LaBiO2I2 [P4mm] by PBE+D3(BJ) => electron effective mass 0.23 m_e
rhombohedral Cd₄HgS₅ [R3m], (112̄0) facet, 4.1-Å-thick slab by r2SCAN => surface energy 0.35 J/m2
wurtzite cadmium sulfide [P6₃mc], (101̄0) facet, 14.3-Å-thick slab by revPBE+D3(BJ) => electron affinity 4.24 eV [measured: CdS (P63mc): electron affinity 4.5 eV (approximate value)]
rhombohedral ScGaAl₂O₆ [R3] by LDA => transverse speed of sound in a polycrystal 4.854 km/s, elastic Debye temperature 765.6 K
trigonal K₂PtSi₂ [P3̄m1], (112̄0) facet, 11.5-Å-thick slab by r2SCAN (remark: doubtful: the gap is so narrow that the bands may be crossed or inverted) => calculated smallest direct gap 0.059 eV
ZrTe5 [Cmcm], sheet, 1 layer by r²SCAN+D3(BJ) => work function 4.44 eV
tetragonal gallium phosphate (GaPO₄) [I4̄], (100) facet, 7.4-Å-thick slab by PW91 => electron affinity 5.38 eV
rhombohedral ScAlIn₂O₆ [R3] by MACE-MPA-0+D3(BJ) (machine-learned potential) => elastic Debye temperature 561.0 K
portlandite (CaH₂O₂), 2D form, number of layers: 2 by r²SCAN+D3(BJ) => electron affinity 0.65 eV
rhombohedral Ni₂Al₅ [R3̄m], (112̄0) facet, 4.3-Å-thick slab by EAM (force field) => surface energy 1.43 J/m2
TiTaAl6 [C2/m], (010) surface, 9.5 Å film by PBE (remark: doubtful: it includes the strain energy of another functional's geometry) => surface energy 1.90 J/m2
rhombohedral Sb₂SeTe₂ [R3m], 2D form, number of layers: 2 by LDA => calculated band gap 0.36 eV [measured: bulk Sb2SeTe2 (alloy, R-3m): band gap 0.24 eV (300 K, infrared transmission)]
monoclinic HfPtS₄ [C2/m], 2D form, 1-layer slab by r²SCAN+D3(BJ) => ionization potential 6.36 eV
CoNi3GeSi3 [Pm] by r2SCAN (remark: doubtful: it includes the strain energy of another functional's geometry) => energy of mixing from Ni4GeSi3 and Co4GeSi3 in the Pm structure -10 meV/atom
rhombohedral MgHgTe₂ [R3m] by LDA => calculated widest gap near the Fermi level 0.232 eV, calculated gap between filled and empty levels 0.232 eV
osbornite (titanium nitride), neutral interstitial oxygen atom (Oᵢ), 32-site supercell, μ_N at the N-rich limit by PBE => formation energy 2.38 eV